Calculated properties

According to PET-OMAD-S (machine-learned potential), Pd1 Pt1 Se2 Te2 (space group Pm) has a volume of 21.6 Å³/atom.
Experiment gives HfGeO4 (I41/a) a volume of 10.34 Å³/atom (diffraction). According to MACE-MPA-0 (machine-learned potential), HfGeO₄ (hafnium germanate) (space group Pmmm) has a volume of 11.4 Å³/atom.
According to r2SCAN, the yttrium scandium nitride Y₂Sc₃N₅ (space group C2/m) (+3% biaxial strain in the (100) plane) has a volume of 13.4 Å³/atom.
At the PET-OMat-S+D3(BJ) (machine-learned potential) level, Bi1 Sb3 Se6 (space group R3m) shows a volume of 26.9 Å³/atom.
In experiments on AlCu (C2/m), the volume is 14.03 Å³/atom (diffraction). At the PBEsol level, the Al-Cu compound AlCu (space group P4/mmm) shows a volume of 13.6 Å³/atom.
At the MACE-MPA-0 (machine-learned potential) level, ordered Ba₀.₅Sr₀.₅HfO₃ (space group Fm3̄m) (+0.8% biaxial strain in the (110) plane) shows a volume of 14.7 Å³/atom.
In the lab, LaTaO4 (Cmc21) shows a volume of 13.61 Å³/atom (diffraction). According to PBEsol, LaTaO₄ (lanthanum tantalate) (space group P4̄m2) has a volume of 12.3 Å³/atom.
At the PBE level, Na₃PO₄ (trisodium phosphate) (space group I4̄2m) shows a volume of 14.1 Å³/atom.
At the PBEsol level, the Cu-Co-Ni-Al compound CuCoNi₂Al₄ (space group Pmmm) shows a volume of 11.9 Å³/atom.
When AgCrO2 (R-3m) is measured, the volume is 11.90 Å³/atom (diffraction). According to SevenNet-l3i5 (machine-learned potential), AgCrO₂ (silver chromite) (space group C2/m) (remark: doubtful) has a volume of 12.7 Å³/atom.
According to MACE-MPA-0 (machine-learned potential), SiSn (space group P3m1) has a volume of 27.4 Å³/atom.
As measured, unstrained LiCuVO4 (Imma) has a volume of 10.26 Å³/atom (diffraction). According to MACE-MPA-0 (machine-learned potential), LiCuVO4 (space group Imma) (-1.5% biaxial strain in the (010) plane) has a volume of 10.5 Å³/atom.
At the rev-vdW-DF2 level, the vanadium tin platinum selenide VSnPtSe₆ (space group P3m1) (+2% biaxial strain in the (0001) plane) shows a volume of 22.8 Å³/atom.
Experimentally, ZnSO4 (Pnma) has a volume of 11.48 Å³/atom (diffraction). At the MACE-MPA-0 (machine-learned potential) level, alpha-zinc sulfate shows a volume of 12.1 Å³/atom.
At the PBEsol level, the tin antimonide Sn₃Sb₄ (space group P6₃/m) (at 4.5 GPa) shows a volume of 24.8 Å³/atom.
In experiments on unstrained TiSi2 (Fddd), the volume is 14.14 Å³/atom (diffraction). At the MACE-MPA-0 (machine-learned potential) level, C54-titanium disilicide (-1% uniaxial strain along [001]) shows a volume of 13.9 Å³/atom.
According to Stillinger-Weber (force field), ordered Hg₀.₅Zn₀.₅S₀.₅Se₀.₅ (space group R3m) has a volume of 24.0 Å³/atom.
At the PBE level, SnGeSb4Te8 (space group C2/m) shows a volume of 31.1 Å³/atom.
At the SevenNet-0 (machine-learned potential) level, the lithium iridium osmium oxide Li₂IrOsO₆ (space group R3̄) shows a volume of 10.1 Å³/atom.
According to PBEsol, ordered Y₃Sc₀.₅In₀.₅N₄ (space group C2/m) (+4.5% uniaxial strain along [100]) has a volume of 14.1 Å³/atom.
According to PET-MAD-S 1.6 (machine-learned potential), the Cu-Sn-Pb compound Cu₆SnPb (space group Pmm2) has a volume of 14.7 Å³/atom.
At the SevenNet-0 (machine-learned potential) level, Ca2 O8 Te1 W1 (space group I4̄) shows a volume of 13.7 Å³/atom.
At the PBE+U level, the iron nickel bismuth oxide FeNiBi₂O₈ (space group Imm2) shows a volume of 12.5 Å³/atom.
At the PBEsol level, ordered Ca₀.₅Sr₀.₅SnO₃ (space group Fm3̄m) shows a volume of 13.2 Å³/atom.
At the MACE-MPA-0 (machine-learned potential) level, the indium aluminum oxide InAlO₃ (space group R32) (-0.5% biaxial strain in the (0001) plane) shows a volume of 10.8 Å³/atom.
According to PBEsol, ordered Si₀.₅Ge₀.₅ (space group Imm2) (+1.6% uniaxial strain along [100]) has a volume of 21.5 Å³/atom.
According to CHGNet 0.3.0 (machine-learned potential), Pb2 Se1 Sn1 Te2 (space group Imm2) (-1.6% biaxial strain in the (010) plane) has a volume of 32.4 Å³/atom.
According to MACE-MPA-0+D3(BJ) (machine-learned potential), As1 Bi1 Cl1 Cu1 (space group R3m) has a volume of 26.8 Å³/atom.
According to LDA, ordered In₀.₇₅Ga₀.₂₅Sb₀.₂₅P₀.₇₅ (space group R3m) (-1% biaxial strain in the (0001) plane) has a volume of 25.1 Å³/atom.
Experimentally, AlN (P63mc) has a volume of 10.43 Å³/atom (diffraction). At the revPBE+D3(BJ) level, AlN (aluminum nitride) (space group F4̄3m) shows a volume of 10.2 Å³/atom.
According to PET-OMat-S (machine-learned potential), the indium gallium aluminum phosphide In₃Ga₂Al₂P₇ (space group R3m) (-1.2% biaxial strain in the (10-10) plane) has a volume of 22.8 Å³/atom.
When KFeO2 (Pbca) is measured, the volume is 15.55 Å³/atom (diffraction). According to PET-OMat-S (machine-learned potential), KFeO₂ (potassium ferrite) (space group Fd3̄m) (remark: not the ground state) has a volume of 20.1 Å³/atom.